Calculated properties

Task: estimate the r2SCAN+DMFT at 600 K with a fixed double counting result for Fe3Co4Ge (P4/mmm) (double counting: fixed, bands: r2scan, kelvin: 600).
Answer: magnetic-ion contribution to the states at the poorer edge of the DMFT gap (0 if there is no gap or a wide band sets it) 0.00 % and average long-lived magnetic moment of the Fe atoms from DMFT 2.48 μB

Task: estimate the DFT (r2SCAN) result for MgAlVO₄(013) (Imma).
Answer: surface energy γ 1.71 J/m²

Task: estimate the DFT (r2SCAN) result for La₄Co₅Ru (P1̄).
Answer: volume 20.4 Å^3/atom

Q: What does DFT (r2SCAN) give for KSrRhNbO₆ (Fdd2)?
A: The magnetic moment is 0.10 μB/atom.

Task: estimate the DFT (r2SCAN) result for MgTi3O6 (R-3).
Answer: bulk modulus K 195 GPa

Task: estimate the DFT (r2SCAN) result for Ca5YNi3O12 (C2).
Answer: magnetic moment 0.00 μB/atom

Task: estimate the DFT (r2SCAN) result for Ba₂InCrN₄ (P1̄).
Answer: mass density 5.80 g/cm³, crystal binding energy relative to isolated atoms 4.33 eV/atom and electronic DOS g(E_F) 0.062 per eV per atom

Task: estimate the r2SCAN+U result for Cu₃NiO₆ (R3).
Answer: enthalpy of formation -0.71 eV/atom

Task: estimate the DFT (r2SCAN) result for VO₂ (P2₁/c).
Answer: bulk modulus K 161 GPa
Experimentally, VO2 (P21/c) has a bulk modulus of 213 GPa (monoclinic M1, 300 K, high-pressure powder XRD).

Q: What does DFT (r2SCAN) give for SrMo2O4 (P-1)?
A: The mass density is 6.43 g/cm³, the energy above the convex hull of competing phases is 61 meV atom⁻¹ and the crystal binding energy relative to isolated atoms is 5.80 eV/atom.

Task: estimate the r2SCAN+rVV10 result for CPN3 (P212121).
Answer: enthalpy of formation -0.17 eV/atom

Task: estimate the DFT (r2SCAN) result for Ti2TaCN2 (Immm).
Answer: bulk modulus K 300 GPa

Task: estimate the DFT (r2SCAN) result for Ni₃Pd₁₃Te₂ (C2/m).
Answer: enthalpy of formation -0.11 eV/atom

Q: What does DFT (r2SCAN) give for LiMn₂Pd₃ (P4/mmm)?
A: The mass density is 8.51 g/cm³, the energy above the convex hull of competing phases is 11 meV atom⁻¹, the crystal binding energy relative to isolated atoms is 3.88 eV/atom and the electronic DOS g(E_F) is 0.32 per eV per atom.

Q: What does DFT (r2SCAN) give for Rb4K2Zr2Se2BrClF8 (P4mm)?
A: The shear elastic modulus is 10 GPa and the elastic modulus (E) is 26 GPa.

Task: estimate the r2SCAN+U result for Ni2WO5 (P-1).
Answer: volume 11.9 Å^3/atom

Q: What does r2SCAN+rVV10 give for Dy2Pd3Sb4 (P4bm) (no spin)?
A: The enthalpy of formation is -0.85 eV/atom.

Q: What does DFT (r2SCAN) give for Ga₂TiO₂ (C222₁)?
A: The mass density is 5.14 g/cm³, the energy above the convex hull of competing phases is 58 meV atom⁻¹, the crystal binding energy relative to isolated atoms is 5.15 eV/atom and the electronic DOS g(E_F) is 0.14 per eV per atom.

Task: estimate the r2SCAN+U result for Fe₃OF₇ (P2/m).
Answer: enthalpy of formation -2.47 eV/atom

Task: estimate the r2SCAN+rVV10 result for PtC (P3).
Answer: volume 12.2 Å^3/atom

Q: What does r2SCAN+U give for Ru₂VO₅ (Pmn2₁) (remark: the magnetic order is undecided)?
A: The magnetic moment is 0.16 μB/atom.

Q: What does vdW-DF-cx give for CoRhBi (I4̄m2)?
A: The magnetic moment is 0.00 μB/atom.

Q: What does DFT-PBEsol give for La12Co6Sn (Im-3)?
A: The mass density is 7.29 g/cm³, the energy above the convex hull of competing phases is 8 meV atom⁻¹ and the electronic DOS g(E_F) is 0.73 per eV per atom.

Q: What does r2SCAN+rVV10 give for Cr2SiOSe4 (C2/m)?
A: The magnetic moment is 0.00 μB/atom.